Computed values

Cs$_{3}$RhF$_{6}$ (#12), under uniaxial strain of +1% in the [010] direction
functional: DFT (r2SCAN)
distance from rhodium to the furthest atom in its first coordination sphere: 1.995 angstrom
mean strain normal to the load axis: -0.366 %

manganese carbodiimide (#194), with the lattice vectors of CoCN$_{2}$
functional: PBEsol+SOC
net spin moment: 0.73 μB/atom

high tridymite (silica), +1.5% [11$\bar{2}$0]/[0001] shear strain
functional: PBEsol+D3
remark: doubtful
harmonic mean of the directional hole effective masses: 1.423 m_0

WFeS2Se2 (C2/m)
functional: DFT-LDA
mean density of states in a window of roughly ±0.2 eV centred on E$_{F}$: 0.724 states/eV per atom
spin polarization around the Fermi energy: -19.18 %
largest on-site spin moment: 1.993 Bohr magnetons

LiBa2CuO4 (P4/mmm), on the lattice of LiSr2CuO4
functional: N12
arithmetic mean of the Voigt and Reuss shear moduli: 68.49 GPa
Young's modulus (Voigt–Reuss–Hill average): 180.3 GPa
stiffness matrix element C11: 266.4 GPa
stiffness matrix element C12: 94.04 GPa
stiffness matrix element C13: 125.5 GPa
stiffness matrix element C33: 247.2 GPa

NbW$_{3}$Se$_{6}$Te$_{2}$ (#187), under uniaxial strain of -1.6% in the [1$\bar{1}$00] direction
functional: DFT-LDA
mean density of states in a window of roughly ±0.4 eV centred on E$_{F}$: 0.250 states/eV per atom

La3Ni2S6 (I4/mmm), -1.2% biaxial strain in the (001) plane
functional: rMS-RPBEl
mean density of states in a window of roughly ±0.4 eV centred on E$_{F}$: 0.436 states/eV per atom

Mg$_{4}$Rh$_{8}$Al$_{3}$Si (#221)
functional: hybrid DFT (HSE06)
remark: doubtful: it includes the strain energy of another functional's geometry
E$_{form}$: -1.07 eV per atom

Mg2GeO4 (Fd-3m), at 5 GPa
functional: WC
V/N: 10.0 Å3/atom
measured: Mg2GeO4 (Fd-3m) at ambient pressure: volume 10.01 Å³/atom (diffraction)

AuCoS$_{2}$ (#13)
functional: PET-OMat-S (machine-learned potential)
V/N: 16.9 Å3/atom

NbSnPtS$_{6}$ (#156), under 1 GPa
functional: rev-vdW-DF2
V/N: 19.8 Å3/atom

La$_{2}$TaNbO$_{8}$ (#5), -2.25% (100) biaxial strain
functional: DFT (r2SCAN)
half-trace of the in-plane stress tensor (compression negative): -4.433 GPa